DFT results

With r²SCAN, we obtain for NbZrW2C4 (#10) an average volume per atom of 11.1 Å3/atom.
Calculations on Nb5Mo3 (#123) (-2.4% [001] uniaxial strain) with PBEsol yield an average volume per atom of 16.4 Å3/atom.
With SG4, we obtain for La2AgAuIn4 (#38) an average volume per atom of 24.0 Å3/atom.
With HSE06, we obtain for L10 AuCu (#123) (biaxially strained by -3% in the (100) plane) an average volume per atom of 14.6 Å3/atom. Experimentally, unstrained AuCu (P4/mmm) has a volume of 14.39 Å³/atom (diffraction).
Calculations on Ra4SrTe5 (#166) with r²SCAN yield an average volume per atom of 45.8 Å3/atom.
With PET-OMat-S (machine-learned potential), we obtain for Nb7Co6 mu phase an average volume per atom of 14.5 Å3/atom.
Calculations on La2Zr2O7 (C2/m) with HSE06 yield an average volume per atom of 18.2 Å3/atom. When La2Zr2O7 (Fd-3m) is measured, the volume is 14.26 Å³/atom (diffraction).
With r2SCAN+D3(BJ), we obtain for C16H4Cl4N4 (#2) (under 4 GPa pressure) an average volume per atom of 10.5 Å3/atom. Experiment gives C16H4Cl4N4 (P-1) at ambient pressure a volume of 12.89 Å³/atom (296 K, diffraction).
Calculations on Ga2B2P3Sb (#160) with MACE-MPA-0 (machine-learned potential) yield an average volume per atom of 17.9 Å3/atom.
Calculations on FeSi2 (Cmce) (-3% biaxial strain in the (100) plane) with PET-MAD-S 1.6 (machine-learned potential) yield an average volume per atom of 11.6 Å3/atom. In experiments on unstrained FeSi2 (Cmce), the volume is 12.54 Å³/atom (diffraction).
With PET-OMat-S (machine-learned potential), we obtain for Ba5In (#123) (+1% [100] uniaxial strain) an average volume per atom of 56.4 Å3/atom.
Calculations on Fe2CoCuB4 (#44) (-0.8% [100] uniaxial strain) with PBEsol yield an average volume per atom of 7.8 Å3/atom.
With HSE06, we obtain for Nb2C (P-3m1) (+1.5% biaxial strain in the (10-10) plane) an average volume per atom of 14.1 Å3/atom.
Calculations on HfCr4Zn3 (#123) with PET-OMat-S (machine-learned potential) (remark: not the ground state) yield an average volume per atom of 15.2 Å3/atom.
With MACE-MPA-0 (machine-learned potential), we obtain for CoFe2Zn (#99) an average volume per atom of 12.1 Å3/atom.
Calculations on MgNb5O12 (#5) with r²SCAN yield an average volume per atom of 15.8 Å3/atom.
With PBEsol, we obtain for Sc2OS2 (P4/nmm) (+3.6% biaxial strain in the (001) plane) an average volume per atom of 17.6 Å3/atom.
With HSE06, we obtain for Hf4AuCu2Ga (#166) an average volume per atom of 18.0 Å3/atom.
Calculations on Cs2RuCl5Br (#107) (-1.5% [100] uniaxial strain) with r²SCAN yield an average volume per atom of 30.7 Å3/atom.
With PBEsol, we obtain for CsCoS2 (#71) (biaxially strained by -1.5% in the (100) plane) an average volume per atom of 25.1 Å3/atom.
Calculations on C3H7PO2 (#2) (under 2 GPa pressure) with r2SCAN+D3(BJ) yield an average volume per atom of 8.8 Å3/atom.
With PET-OMAD-S (machine-learned potential), we obtain for Ta6V2Pt (Immm) an average volume per atom of 16.4 Å3/atom.
Calculations on YPd2Zn (#51) with r²SCAN yield an average volume per atom of 18.8 Å3/atom.
Calculations on AgCu7 (#187) (under 3 GPa pressure) with GFN1-xTB (tight binding) yield an average volume per atom of 15.4 Å3/atom.